EAM (force field) predicts that Mo2Ni [No. 140] ((001) in-plane biaxial strain of +0.8%) has an energy relative to the unstrained structure of 2.600 meV atom⁻¹ and a mean biaxial stress (tension positive) of 3.647 GPa.
rev-vdW-DF2 predicts that Sb4Se3 [No. 166] ((0001) in-plane biaxial strain of -1.5%) has a cell volume per atom of 27.9 Å³/atom.
r²SCAN gives Ga3Al5PAs7 [No. 160] a harmonic mean of the directional hole effective masses of 0.251 m_0.
PET-OMAD-S (machine-learned potential) predicts that Li4HfS4 [No. 121] (remark: without LO-TO splitting) has a maximum zone-center phonon frequency (no LO-TO splitting) of 448 cm⁻¹.
MACE-MPA-0 (machine-learned potential) gives Cd7Se3Te4 [R3m] a lowest q = 0 optical phonon frequency ν_opt (minus sign if imaginary) of 16.15 cm⁻¹.
HSE predicts that wurtzite indium monoantimonide (remark: doubtful: the gap is so narrow that the bands may be crossed or inverted) has a theoretical Eg^dir of 0.094 eV. Measurements on InSb (sphalerite, F-43m) find a band gap of 0.17 eV (300 K, direct).
PET-OMat-S (machine-learned potential) predicts that AlMo [No. 166] has a structural energy difference relative to the C2/m form of 141.6 meV atom⁻¹.
MACE-MPA-0 (machine-learned potential) predicts that Ti2Mo2C3 [R3m] has an elastic stiffness constant C11 of 447.5 GPa, an elastic stiffness constant C12 of 178.4 GPa, an elastic stiffness constant C13 of 139.5 GPa, an elastic stiffness constant C33 of 356.5 GPa and an elastic stiffness constant C44 of -6.46 GPa.
r²SCAN gives KLiCd3O4 [No. 8] (lattice parameters set to KLiZn3O4 values) a harmonic mean of the directional hole effective masses of 1.003 m_0.
r²SCAN gives Lu2Ni8ZnAu [P-4m2] (on the lattice of Sc2Ni8ZnAu) an electronic DOS in a window of about ±0.4 eV centered on the Fermi energy of 0.791 states/eV per atom.
r²SCAN predicts that MnGe2 [No. 140] has a magnetization M of 0.72 μ_B/atom.
GGA-PBEsol gives ZnHfO3 [No. 161] a crystal density of 8.492 g/cc, an average nearest-neighbor distance of 2.003 Å, a lattice parameter a of 5.264 Å, a lattice parameter c of 14.27 Å and a ⟨dNN⟩ (Hf site, 3-fold coordination) of 2.040 Å.
r²SCAN predicts that Mn2Ga5 [No. 127] ((001) in-plane biaxial strain of -4.5%) has a magnetization M of 0.70 μ_B/atom. When unstrained Mn2Ga5 (P4/mbm) is measured, the saturation moment per atom is 0.3871 μB (magnetisation measurement).
MACE-MPA-0 (machine-learned potential) gives L12 Ni3Au a VRH shear modulus G of 75.77 GPa, an E_Hill of 198.4 GPa, an elastic stiffness constant C11 of 234.2 GPa, an elastic stiffness constant C12 of 142.8 GPa, an elastic stiffness constant C44 of 106.3 GPa and a Hill-averaged Poisson ratio of 0.309.
GFN1-xTB (tight binding) gives nevskite (bismuth monoselenide) [No. 164] (uniaxial ε_[1-100] = +1.5%, ε⊥ = 0) an energy relative to the unstrained structure of 1.697 meV atom⁻¹ and an axial stress under uniaxial loading (tensile positive) of 1.303 GPa.
AM05 predicts that vanadium metal [No. 229] ((111) in-plane biaxial strain of +2%) has an electronic DOS in a window of about ±0.2 eV centered on the Fermi energy of 1.683 states/eV per atom, a ⟨vF⟩ of 4.122 10⁵ m/s, an energy relative to the unstrained structure of -0.121 meV atom⁻¹ and a mean biaxial stress (tension positive) of 0.532 GPa.